At the r2SCAN, against HSE06's band edges level, the H interstitial (Hᵢ) in Bi₂Ca₂Sr in P3̄m1 shows a donor transition level below the conduction band minimum of 0.90 eV, an acceptor level of interstitial hydrogen above the valence-band maximum of 0.50 eV and a deepest defect transition level, from the nearer of the VBM and CBM of 0.50 eV.
According to PBEsol, ZrO2: monoclinic ZrO2 with 1 Cl, 1 Nb and 1 O added, and 1 Zr removed, structure 74db52 has an E − E_start of 0.49 eV.
According to r2SCAN+rVV10, perovskite lanthanum scandium oxide has a volume per atom of 13.2 Å³ per atom. Measurements on it find a volume of 13.31 Å³/atom (diffraction).
According to r2SCAN+rVV10, rock-salt cerium mononitride has a theoretical density of 7.91 g/cm³, a cohesive energy of 6.32 eV atom⁻¹ and a D(E_F) of 0.899 per eV per atom. Experimentally, it has a density of 8.09 g/cm³ (cubic, theoretical) and a cohesive energy of 293 kcal/mol (six-coordinate structure).
At the r2SCAN level, Pt₂IrZr₃Sc₂ in Ama2 shows a net magnetic moment μ of 0.00 μB/atom.
At the PBE level, Ta₃KN₅ in Cmcm shows a volume per atom of 12.5 Å³ per atom.
According to r2SCAN, BiBaRbF₆ in Cm has a theoretical density of 5.40 g/cm³ and a cohesive energy of 4.38 eV atom⁻¹.
At the PBEsol level, Si: silicon with 2 C and 1 Ni added, and 1 Si removed, structure e38c87 shows an E − E_start of -0.32 eV.